Computed values

compound & space group & system & functional & remark & electron affinity χ [eV] & lab value \\
\hline
InGaAl2N4 & I-4 & (100) surface, 6.8 Å film & DFT-r2SCAN & - & 4.61 & - \\
GaSc₂N₃ & I4/mmm, no. 139 & (001) slab, d_slab = 13.2 Å & DFT-PBEsol & - & 3.31 & - \\
α-SnO & P4/nmm & sheet, 3 layers & PBE+D3(BJ) & - & 3.83 & SnO (P4/nmm): electron affinity = 3.8 eV (printed film about 4 nm thick, UPS) \\
wurtzite GaN & P63mc & (10-10) surface, 8.3 Å film & vdW-DF-cx & - & 4.15 & electron affinity = 4.06 eV ((10-10) face, scanning tunnelling spectroscopy in vacuum) \\
3C-silicon carbide & F4̄3m, no. 216 & (110) slab, 7.7 Å thick hydrogen-passivated film & DFT (LDA) & - & 3.30 & - \\
TiS₃ (titanium trisulfide) & - & free-standing 2D crystal & DFT (LDA) & - & 5.22 & - \\
HfTiO4 & I-4m2 & (100) surface, 5.9 Å film & DFT-PBE & - & 4.09 & - \\
B1 lead telluride & - & (001) slab, d_slab = 9.6 Å & DFT (LDA) & - & 4.03 & PbTe (Fm-3m): electron affinity = 4.6 eV (photoemission) \\
HfO₂ (hafnia) & P4₂/nmc, no. 137 & (100) slab, d_slab = 9.0 Å & DFT-PBE & - & 1.93 & HfO2 (phase not stated): electron affinity = 2.7 eV \\
Al₂GaAsSb₂ & P3m1, no. 156 & (112̄0) slab, d_slab = 6.4 Å & DFT-PBEsol & - & 4.70 & - \\
BN (boron nitride) & - & tin substituting for boron in a sheet, substitution level 1/16 & HSE06@PBE & doubtful & 4.48 & - \\
wurtzite aluminum phosphide & - & (112̄0) slab, d_slab = 5.8 Å & DFT-PBEsol & - & 4.56 & - \\
Sb₂Se₃ (antimony triselenide) & - & neutral selenium monovacancy (3-fold site) in a sheet, 35-site supercell & HSE06@PBE & doubtful & 4.35 & - \\
zinc-blende aluminum nitride & - & (110) slab, d_slab = 7.8 Å & r²SCAN+D3(BJ) & - & 2.88 & AlN (wurtzite, P63mc): electron affinity = 1.9 eV (298 K) \\
cotunnite (lead(II) chloride) & Pnma, no. 62 & (100) slab, d_slab = 7.5 Å & optB86b-vdW & - & 3.10 & - \\
Al₂SrSi₂ & P3̄m1, no. 164 & (112̄0) slab, d_slab = 8.4 Å & DFT-PBEsol & - & 3.29 & - \\
ordered GaSe₀.₅S₀.₅ & P3̄m1, no. 164 & free-standing 2D crystal, 4L & PBEsol+D3(BJ) & - & 4.14 & - \\
ZrSnS4 & P2/m & sheet, 1 layer & PBE+D3(BJ) & - & 6.25 & - \\
ordered K₀.₅Na₀.₅H & P4/mmm, no. 123 & (110) slab, d_slab = 12.8 Å & optB88-vdW & - & 1.00 & - \\
InGaPSb & R3m & (11-20) surface, 8.4 Å film & DFT-PBEsol & - & 4.00 & - \\
3R-molybdenum disulphide & R3m, no. 160 & free-standing 2D crystal, 1 ML & DFT-PBEsol & - & 4.20 & MoS2 (P63/mmc): electron affinity = 4 eV \\
ordered Ga₀.₄Al₀.₆As & - & (100) thin film, ≈8-Å-thick layer, film plane {110} in the underlying cubic frame, outermost As exchanged for P & vdW-DF & - & 4.01 & - \\
BiLiSeTe & Pmn2₁, no. 31 & (100) slab, d_slab = 8.9 Å & DFT-PBEsol & - & 4.26 & - \\
ordered Hf₀.₅Zr₀.₅O₂ & I4₁/a, no. 88 & (110) slab, d_slab = 5.4 Å & PBE0@PBE & - & 1.33 & - \\
SnBiSbS4 & - & neutral Bi-on-Sb antisite in a sheet, 28-atom cell & HSE06@PBE & doubtful & 4.99 & - \\
ordered Ga₀.₂Al₀.₈As₀.₆Sb₀.₄ & R3m, no. 160 & (112̄0) slab, d_slab = 8.4 Å & DFT (LDA) & - & 4.23 & - \\
HfSn3S8 & P-3m1 & sheet, 3 layers & rVV10 & - & 6.08 & - \\
O'3-NaNiO2 & C2/m & (100) surface, 5.0 Å film & HSE03 & doubtful: this k-mesh is coarse for a metal & 5.86 & - \\
Ga₂InP₂As & Imm2, no. 44 & (100) slab, d_slab = 8.1 Å & BLYP & - & 3.40 & - \\
SnSi₂Ge₃ & I4̄m2, no. 119 & (100) slab, 8.2 Å thick hydrogen-passivated film & DFT-PBE & - & 3.54 & - \\
MgGeO₃ (magnesium metagermanate) & C2/m, no. 12 & (100) slab, d_slab = 11.6 Å & HSE06@PBE & - & 4.81 & - \\
TiO₂ (titanium dioxide) & Pnma, no. 62 & (001) slab, d_slab = 4.5 Å & DFT-r2SCAN & - & 4.07 & TiO2 (rutile, P42/mnm): electron affinity = 3.9 eV (approximate) \\